Simulation summary

At the HISS level, CsZn4BiAs2 (P4/mmm, No. 123) (+2% uniaxial deformation along [001]) (remark: without LO-TO splitting) shows an ω_max(Γ) of 224 cm^-1. According to DFT-HSE06, lanthanum vanadate (I41/a, No. 88) has a computed E_gap of 4.68 eV. In the lab, LaVO4 (monoclinic monazite, P21/c) shows a band gap of 3.5 eV (powder). According to DFT (LDA), TiCo4Ag3 (I4/mmm, No. 139) has a DOS near E_F (about ±0.2 eV) of 1.313 states/eV per atom, a spin polarization around the Fermi energy of -64.94 % and a maximum atom-resolved spin moment of 1.243 μ_B. At the DFT (LDA) level, Cd2ZnF6 (P-3m1, No. 164) shows a direction-averaged optical dielectric constant of 3.243, a mean long-wavelength refractive index of 1.801 and a refractive index difference n_e − n_o of 0.043. According to DFT-r2SCAN, MgAu5Al (P4/mmm, No. 123) has an electron-phonon resistivity at 300 K of 8.5 uOhm cm. At the GAM level, CaTlO6Br (P312, No. 149) (remark: doubtful) shows a direction-averaged optical dielectric constant of 4.503 and a mean long-wavelength refractive index of 2.122. At the DFT-PBEsol level, CsSrP (P4/nmm, No. 129) (remark: without LO-TO splitting) shows an ω_max(Γ) of 196 cm^-1. At the HISS level, SrCa2F6 (P-31m, No. 162) (biaxially strained by -0.8% in the (0001) plane) (remark: without LO-TO splitting) shows an ω_max(Γ) of 396 cm^-1. At the DFT-PBEsol level, AcScTeO6 (P312, No. 149) shows a bulk modulus B of 126 GPa. At the DFT-HSE06 level, ordered Ga2Te1.5Se1.5 (P1, No. 1) (at p = 4 GPa) shows a mean atomic volume of 26.0 A^3/atom. According to vdW-DF3-opt2, Hg2Zn4S3Se3 (P3m1, No. 156) (-2% uniaxial deformation along [0001]) has a mean atomic volume of 23.1 A^3/atom. According to DFT-r2SCAN, Hf4N (Pm-3m, No. 221) has a Poisson's ratio from the Hill-averaged bulk and shear moduli of 0.264, a polycrystalline P-wave velocity of 4.510 km s⁻¹, a polycrystalline shear wave velocity of 2.556 km s⁻¹ and an elastic Debye temperature θ_D of 322.4 K. At the DFT-PBEsol level, Y4Te3Se3S (C2, No. 5) (remark: doubtful: the cell and its end members may not have kept one structure) shows a mixing energy relative to Y4Te3S4 and Y4Te3Se4 in the C2/m structure of 6.880 meV/atom. At the PET-OMat-S (machine-learned potential) level, AgCuCdSiSe4 (I-4, No. 82) shows a mean atomic volume of 24.7 A^3/atom. According to DFT-HSE06, Ir3Li (P4/mmm) (remark: doubtful) has a DOS near E_F (about ±0.2 eV) of 0.549 states/eV per atom. According to DFT-r2SCAN, NbNi2 (Immm, No. 71) ((001) biaxial strain, ε_∥ = +3.6%, ε_⊥ = 0) has a DOS near E_F (about ±0.2 eV) of 0.725 states/eV per atom, an average Fermi velocity of 3.539 10⁵ m/s, a ΔE vs. the undeformed cell of 45.27 meV/atom and an average in-plane stress (tensile positive) of 14.40 GPa.